Simulation summary

At the PBE0 level, PbFCl-type yttrium oxychloride (at the lattice parameters of PrOCl) shows a calculated direct band gap of 7.413 eV.

At the PBEsol level, tantalum tetratelluride (space group P4/mcc) ((001) plane strained biaxially by -1.2%) shows an E(ε) − E(0) of 3.275 meV atom⁻¹ and a mean biaxial stress (tension positive) of -1.181 GPa.

According to PET-MAD-S 1.6 (machine-learned potential), AgBiF4 (space group Cmmm) has a formation energy from the elements of -2.0 eV per atom.

At the LAK level, SrZrPd2Bi2 (space group R3m) shows a V/N of 27 Å³ per atom.

According to PET-OMAD-S (machine-learned potential), rutile GeO2 (space group P42/mnm) (-1.5% biaxial strain in the (001) plane) has a V/N of 9 Å³ per atom. Experimentally, unstrained GeO2 (P42/mnm) has a volume of 9.20 Å³/atom (diffraction).

According to MACE-MPA-0 (machine-learned potential), ordered Cd0.5Hg0.5Se (space group P3m1) has a bulk modulus B_0 of 39 GPa.

According to r²SCAN, ordered Sc0.375Ga0.25Al0.375N (space group Cm) has a density of 4.925 g cm⁻³, an average nearest-neighbor distance ⟨d_NN⟩ of 2.045 angstrom, a lattice parameter a of 9.548 angstrom, a unit-cell parameter b of 4.361 angstrom, a cell length c of 8.423 angstrom and a conventional unit-cell parameter β of 116.0 degrees.

According to PW91, zinc-blende CdS (space group F-43m) has a V/N of 26 Å³ per atom. When CdS (F-43m) is measured, the volume is 24.81 Å³/atom (diffraction).

According to PBE, CoAgCu2 (space group C2/m) ((001) biaxial strain, ε_∥ = +3%, ε_⊥ = 0) has a calculated E_g of 0.0 eV.

At the PET-OMat-S (machine-learned potential) level, Co2Ag2Al3 (space group Cm) (+2% [001] uniaxial strain, lateral dimensions fixed) shows an E(ε) − E(0) of 2.610 meV atom⁻¹ and a uniaxial stress (+ tensile, − compressive) of 2.814 GPa.

According to PBE+D3(BJ), ordered In0.5Ga0.5S (space group P-6m2) (remark: doubtful) has an ε(0) of 10.

At the MACE-MPA-0 (machine-learned potential) level, BiSbAs2O10 (space group P-1) ((100) plane strained biaxially by +2%) shows a V/N of 15 Å³ per atom.

At the PBEsol level, Mg4GeSiO8 (space group P3m1) (+0.75% biaxial strain in the (10-10) plane) shows a hole conductivity effective mass (directional harmonic mean) of 3.617 m_e, an E(ε) − E(0) of 0.823 meV atom⁻¹ and a mean biaxial stress (tension positive) of 1.902 GPa.

At the PBE level, NbWB4 (space group P-6m2) shows a lattice parameter a of 3.036 angstrom, a cell length c of 14.34 angstrom, a density of 9.287 g cm⁻³ and an average nearest-neighbor distance ⟨d_NN⟩ of 1.950 angstrom.

According to HSE06, a sheet of SnS2 has a calculated E_g of 2.5 eV.

At the PBEsol level, ordered Ta0.25Nb0.75Se2 (space group P2/m) shows a density of states within about 0.4 eV of the Fermi energy of 0.644 states/eV per atom.

According to PBEsol, PtCu3 (space group C2/m) (applied [100]–[010] shear of +6.75%) has an average nearest-neighbor distance ⟨d_NN⟩ of 2.480 angstrom, a smallest first-neighbour distance of platinum of 2.537 angstrom and a maximum first-shell bond length around platinum of 2.721 angstrom.

At the PET-OMat-S (machine-learned potential) level, WIr3O8 (space group P2/m) shows a bulk modulus B_0 of 254 GPa.

At the r2SCAN+rVV10 level, PbSb2Te4 (space group R-3m) (+4.5% biaxial strain in the (0001) plane) shows an out-of-plane strain ε_⊥ for the (0001) orientation of -5.248 %.

According to vdW-DF, RbYCdN2 (space group P222) ((100) biaxial strain, ε_∥ = +2.4%, ε_⊥ = 0) has a calculated E_g of 0.3 eV.

At the WC level, CuInNF (space group P3m1) (remark: without LO-TO splitting) shows an ω_max(Γ) of 571 cm-1.

At the rev-vdW-DF2 level, MoReS4 (space group P-6m2) (pressurized to 2 GPa) shows a lattice parameter a of 3.140 angstrom, a cell length c of 11.92 angstrom, a density of 6.696 g cm⁻³ and an average nearest-neighbor distance ⟨d_NN⟩ of 2.403 angstrom.

At the r²SCAN level, MoVN2 (space group Pmm2) (at the lattice parameters of NbVN2) shows a density of states within about 0.2 eV of the Fermi energy of 0.506 states/eV per atom and an avg. Fermi velocity v_F of 3.606 10⁵ m/s.

According to PBE, a 2D sheet of SnCuO2 (uniaxial strain of +2.4% in the sheet plane, transverse to the shortest primitive vector, no Poisson relaxation) has an average nearest-neighbor distance ⟨d_NN⟩ of 2.040 angstrom, a geometric thickness (center to center of the outermost atoms) of 1.497 angstrom, a smallest first-neighbour distance of oxygen of 1.956 angstrom and a maximum first-shell bond length around oxygen of 1.994 angstrom.